DFT results

crystal	space group	system	functional	remark	result	experiment
orthorhombic Ga2SSe2	Imm2, #44	-	DSH	-	calculated widest DOS gap near the Fermi level E_F 2.878 eV; calculated energy separation between the highest filled and lowest empty states 2.878 eV	-
Y2MnNiO6	C2/m, #12	neutral manganese antisite on the yttrium site, simulation box of 40 atoms	HISS	-	calculated widest DOS gap near the Fermi level E_F 3.198 eV; calculated energy separation between the highest filled and lowest empty states 3.198 eV; net magnetic moment of the simulation cell (spin only) 24 Bohr magnetons; largest local spin magnetic moment μ_spin 3.549 Bohr magnetons	Y2MnNiO6 (P21/c): optical gap 1.68 eV (assuming direct allowed transitions, at an unstated temperature, from a Tauc plot of absorption, on a polycrystal with some impurity phases)
tetragonal AcOCl (actinium oxychloride)	P4/nmm, #129	neutral Cl vacancy (VCl), periodic cell with 24 atoms	DD-RSH-CAM	-	calculated widest DOS gap near the Fermi level E_F 4.282 eV; calculated energy separation between the highest filled and lowest empty states 1.684 eV; net magnetic moment of the simulation cell (spin only) 1 Bohr magnetons; largest local spin magnetic moment μ_spin 0.024 Bohr magnetons	-
monoclinic Al8P5As3	Cm, #8	-	r²SCAN	-	calculated widest DOS gap near the Fermi level E_F 2.115 eV; calculated energy separation between the highest filled and lowest empty states 2.115 eV	-
chalcopyrite silver aluminum telluride	-	P atom occupying an Al lattice site (PAl), 1 out of 8	r2SCANh	-	calculated widest DOS gap near the Fermi level E_F 1.408 eV; calculated energy separation between the highest filled and lowest empty states 1.408 eV	undoped AgAlTe2 (I-42d): band gap 2.35 eV
rhombohedral bismuth ferrite	R3c, #161	Mo atom occupying a Fe lattice site (MoFe), 1 out of 6	HISS	doubtful	calculated widest DOS gap near the Fermi level E_F 2.336 eV	-
orthorhombic BaSn2O3	Pca21, #29	-	HSE06	-	calculated widest DOS gap near the Fermi level E_F 2.087 eV; calculated energy separation between the highest filled and lowest empty states 2.087 eV	-
tetragonal Li3SbS4 (lithium thioantimonate)	I-42m, #121	Sn atom occupying a Sb lattice site (SnSb), 1 out of 8	r2SCAN+rVV10	-	calculated widest DOS gap near the Fermi level E_F 2.468 eV; calculated energy separation between the highest filled and lowest empty states 0.000 eV	-
zinc-blende cadmium sulfide	-	Ni atom occupying a Cd lattice site (NiCd), 1 out of 16	PBEsol	-	calculated widest DOS gap near the Fermi level E_F 0.282 eV; calculated energy separation between the highest filled and lowest empty states 0.000 eV	undoped CdS (cubic, F-43m): band gap 2.41 eV
orthorhombic SrTe2	Pnma, #62	-	mBJ	-	calculated widest DOS gap near the Fermi level E_F 0.800 eV; calculated energy separation between the highest filled and lowest empty states 0.800 eV	-
orthorhombic Ca2VN3	Cmc21, #36	C atom occupying a N lattice site (C_N) (4-fold site), 1 out of 18	HSE06	-	calculated widest DOS gap near the Fermi level E_F 1.647 eV; calculated energy separation between the highest filled and lowest empty states 1.647 eV; net magnetic moment of the simulation cell (spin only) 1 Bohr magnetons; largest local spin magnetic moment μ_spin 0.401 Bohr magnetons	-
chalcopyrite copper aluminum diselenide	-	Hg atom occupying an Al lattice site (HgAl), 1 out of 8	AM05	-	calculated widest DOS gap near the Fermi level E_F 0.797 eV; calculated energy separation between the highest filled and lowest empty states 0.000 eV	undoped CuAlSe2 (I-42d): band gap 2.67 eV (direct)
monoclinic ScIn6AlN8	C2/m, #12	-	PBE0	-	calculated widest DOS gap near the Fermi level E_F 2.431 eV; calculated energy separation between the highest filled and lowest empty states 2.431 eV	-
tetragonal Pb3S2Se	P4/mmm, #123	-	HSE06	-	calculated widest DOS gap near the Fermi level E_F 0.775 eV; calculated energy separation between the highest filled and lowest empty states 0.775 eV	-
tetragonal InGa4P3As2	I-4m2, #119	O atom occupying an As lattice site (OAs), 1 out of 6	HSE06	-	calculated widest DOS gap near the Fermi level E_F 1.061 eV; calculated energy separation between the highest filled and lowest empty states 0.000 eV	-
monoclinic Sr2HfSnO6	P21/c, #14	-	GW (G0W0@PBEsol)	-	calculated widest DOS gap near the Fermi level E_F 5.843 eV; calculated energy separation between the highest filled and lowest empty states 5.843 eV	-